Formula	Symmetry	System	Theory	Remark	Result	measured
BaAuZnIn	R3m, #160	(11-20)-oriented surface, 4.5 Å thin film	DFT (LDA)	-	work function 3.09 eV	-
Li2O	Fm-3m	P substituting for O, 1 in 16	r2SCAN+D3(BJ)	-	net spin moment of the cell 1 μB; largest spin moment on one atom 0.395 μB	-
PbCd₂ZnSe₄	Cm, #8	(0 1 0)-oriented surface, 8.5 Å thin film	HSEsol	-	electron affinity 3.63 eV	-
Ag₂FeGeSe₄	Pmn2₁, #31	-	DFT-PBEsol	-	largest spin moment on one atom 3.006 μB	-
Co₃Ga₂Al₂	R-3m, #166	(0001)-oriented surface, 12.8 Å thin film	DFT-HSE06	-	work function 4.70 eV	-
skippenite (Bi₂Se₂Te)	R-3m, #166	O incorporated on the Se sublattice (O_Se), sublattice concentration 1/14	r2SCAN+D3(BJ)	-	substitution energy -0.53 eV	-
MgNi₂Si₂	-	(100) film, roughly 11 angstroms thick, using the ordered phase's crystallographic axes, outermost magnesium atoms replaced by cadmium	DFT-PBEsol	-	density of states within about 0.2 eV of the Fermi level 0.446 states/eV per atom	-
AlSeO₄F	P-1, #2	neutral O self-interstitial (Oᵢ), 28 atoms per supercell, pure elements as reference	DFT-HSE06	-	formation energy 2.73 eV	-
orthorhombic copper germanate	-	As incorporated on the Ge sublattice (As_Ge), sublattice concentration 1/8	r2SCAN+D3(BJ)	not the ground state	calculated widest gap near the Fermi level 0.814 eV; calculated gap between filled and empty levels 0.000 eV	undoped CuGeO3 (orthorhombic chain germanate, Pmma): band gap 3.5 eV (optical absorption)
HfPt₄S₄Se₆	Cm, #8	sheet, number of layers: 2	rVV10	-	hole mass (harmonic mean over directions) 0.806 m_e	-
B₄P₃Sb	Amm2, #38	neutral vacancy on the P sublattice (V_P) (site 1 of 2), 64-atom supercell	r2SCAN+rVV10	doubtful: the moment doesn't fit the electron count, so bands are partly filled on this k-mesh	calculated gap between filled and empty levels 0.000 eV	-
nickel stannate	R3c, #161	Cu incorporated on the Ni sublattice (Cu_Ni), sublattice concentration 1/8	DFT-PBEsol	-	substitution energy 0.51 eV	-